First-principles data

Ti2AlC in R3m / r2SCAN / volume 14 Å³/atom
ErVO3 in Pnma / r²SCAN+U / volume 11 Å³/atom
La4Bi2O9 in P1 / r2SCAN / volume 20 Å³/atom
Ba6Y2W3O18 in R-3m / r2SCAN / volume 15 Å³/atom
Ba3Sn2O7 in I4/mmm / r2SCAN / volume 15 Å³/atom
La3SiN4F in Pnma / r2SCAN / volume 15 Å³/atom
In4SbAs3 in P-43m / r²SCAN+rVV10 / volume 30 Å³/atom
Na3NiH5 in Cmcm / r2SCAN / volume 11 Å³/atom
tetragonal lithium metaborate / r2SCAN / volume 7 Å³/atom; vs expt.: LiBO2 (P21/c): volume = 9.26 Å³/atom (diffraction)
BaWO4 in P21/m / r2SCAN / volume 15 Å³/atom
α-Sm2S3 in Pnma / r2SCAN / volume 23 Å³/atom
Ca2CuO2Br2 in I4/mmm / r²SCAN+rVV10 / volume 18 Å³/atom; vs expt.: volume = 18.52 Å³/atom (diffraction)
CaMg2WN4 in Pmn21 / r2SCAN / volume 14 Å³/atom
MgZnTe2 in P-4m2 / r²SCAN+rVV10 / volume 31 Å³/atom
EuMgH4 in Cmc2_1 / r2SCAN / volume 12 Å³/atom
Ba2SrCr2O8 in P1 / r²SCAN+U / volume 15 Å³/atom
ZnMoF6 in R-3 / r²SCAN+U / volume 13 Å³/atom
KCaBr3 (potassium calcium bromide) in Pnma / r²SCAN+rVV10 / volume 32 Å³/atom
wurtzite-derived cadmium germanium nitride / r2SCAN / volume 13 Å³/atom
NaSr2IO6 in P21/c / r2SCAN / volume 14 Å³/atom
Ca2ZnPN in P21/m / r2SCAN / volume 19 Å³/atom
Ag2CuPO4 in P1 / r2SCAN / volume 13 Å³/atom
NdTa3O9 in P21/m / r2SCAN / volume 13 Å³/atom; vs expt.: volume = 12.79 Å³/atom (diffraction)
Li5NCl2 in R-3m / r2SCAN / volume 14 Å³/atom
InAlSe2 in I4/mcm / r²SCAN+rVV10 / volume 25 Å³/atom
Pr4O4Se3 in Amm2 / r2SCAN / volume 21 Å³/atom; vs expt.: volume = 20.11 Å³/atom (293 K, diffraction)
Sr2SnSe3 in Immm / r²SCAN+rVV10 / volume 29 Å³/atom
Ca5Ir2 in C2/c / r2SCAN / volume 27 Å³/atom
Sc4SiS3 in I4/mmm / r2SCAN / volume 18 Å³/atom
antiperovskite Sr3SnO in Pm-3m / r²SCAN+rVV10 / volume 27 Å³/atom
LaV(PO4)2 in C2 / r²SCAN+U / volume 13 Å³/atom
Mn3PSe8 in R-3m / r²SCAN+rVV10 / volume 21 Å³/atom